CuAl3 (space group Cmmm) by EAM (force field) -> volume per atom 14.0 Å^3/atom
orthorhombic ordered Hf0.25Ti0.75O2 (space group No. 65), -0.5% (001) biaxial strain by GGA-PBEsol -> volume per atom 10.8 Å^3/atom
trigonal ordered Cd0.5Zn0.5S0.5Se0.5 (space group No. 156), +0.5% (0001) biaxial strain by GGA-PBE -> volume per atom 25.0 Å^3/atom
ε-FeSi by TPSS -> volume per atom 10.7 Å^3/atom
trigonal As3BIn2 (space group No. 156) by PET-OMAD-S (machine-learned potential) -> volume per atom 23.2 Å^3/atom
hcp Pd (space group P63/mmc) by MACE-MPA-0 (machine-learned potential) -> volume per atom 15.6 Å^3/atom; vs measured: Pd (Fm-3m): volume = 14.71 Å³/atom (diffraction)
PbHgS2 (space group R3m) by LDA -> volume per atom 22.3 Å^3/atom
orthorhombic AuHgSn8 (space group No. 21), uniaxial strain ∥ [100]: -0.8% by GGA-PBE -> volume per atom 27.2 Å^3/atom
rhombohedral AgCl2Li (space group No. 166), uniaxial strain ∥ [0001]: +0.5% by PBE+D3 -> volume per atom 19.3 Å^3/atom
rock-salt ClK (space group No. 225) by GGA-PBEsol -> volume per atom 30.0 Å^3/atom; vs measured: volume = 31.15 Å³/atom (diffraction)
orthorhombic Ge7Pb (space group No. 25) by r²SCAN -> volume per atom 24.9 Å^3/atom
trigonal Bi2Te (space group No. 164), -0.75% (0001) biaxial strain by GFN1-xTB (tight binding) -> volume per atom 31.4 Å^3/atom